| Compound | Symmetry | System | Functional | Remark | Result | observed |
|---|---|---|---|---|---|---|
| tantalum niobium nitride (TaNbN) | P4/nmm, No. 129 | - | DFT (r2SCAN) | - | second-order elastic constant C33 403.8 GPa; second-order elastic constant C44 93.65 GPa; VRH Poisson's ratio 0.314; speed of sound (longitudinal, polycrystalline) 5.893 km s⁻¹; transverse sound velocity v_t of the polycrystalline aggregate 3.071 km s⁻¹; Debye characteristic temperature from elastic data 433.8 K | - |
| MnCoZn6 | Fm-3m | - | PBEsol+DMFT | - | largest persistent d-electron local moment in the paramagnet 2.443 μ_B; largest unscreened (instantaneous) d-shell local moment 2.808 μ_B | - |
| As4Se2S3 | C2/c, No. 15 | -1.2% strain applied along the [100] axis | revPBE0 | - | calculated band gap E_g 2.04 eV | - |
| copper mercury germanide (Cu9Hg2Ge) | P4/mmm, No. 123 | - | DFT (LDA) | - | DOS near E_F (about ±0.4 eV) 0.279 states/eV per atom | - |
| tantalum vanadium tin selenide (Ta2VSnSe8) | P3m1, No. 156 | -3% strain applied along the [11-20] axis | hybrid DFT (HSE06) | - | max. atomic spin moment m_s 1.745 μ_B | - |
| magnesium cadmium tin oxide (MgCdSn4O6) | Pm, No. 6 | - | HSE06+D3(BJ) | - | calculated E_g^dir 1.758 eV | - |
| magnesium metasilicate post-perovskite | - | +1.2% strain applied along the [100] axis | r²SCAN+D3(BJ) | doubtful | directionally averaged hole effective mass (harmonic mean) 1.182 m₀ | - |
| zinc zirconium oxide (Zn2Zr3O8) | C2/m, No. 12 | - | DFT (r2SCAN) | - | mean distance between the zinc site and the 6 closest atoms 2.290 Å | - |
| MgScNO | Pbcm | at 3 GPa | TASK | doubtful | directionally averaged hole effective mass (harmonic mean) 0.510 m₀ | - |
| Ba5SrTi4O14 | Amm2 | +1% uniaxial strain along [001] | DSH | - | calculated band gap E_g 4.45 eV | - |
| Ti4AlN3 MAX phase | - | biaxially strained by -1.2% in the (0001) plane | GFN1-xTB (tight binding) | - | V/N 10.1 Å³/atom | unstrained Ti4AlN3 (P63/mmc): volume 11.33 Å³/atom (diffraction) |
| MnTe | F-43m | -0.75% biaxial strain in the (111) plane | hybrid DFT (HSE06) | - | max. atomic spin moment m_s 4.522 μ_B | unstrained MnTe (NiAs type, P63/mmc): ordered moment 5 μB (for Mn) |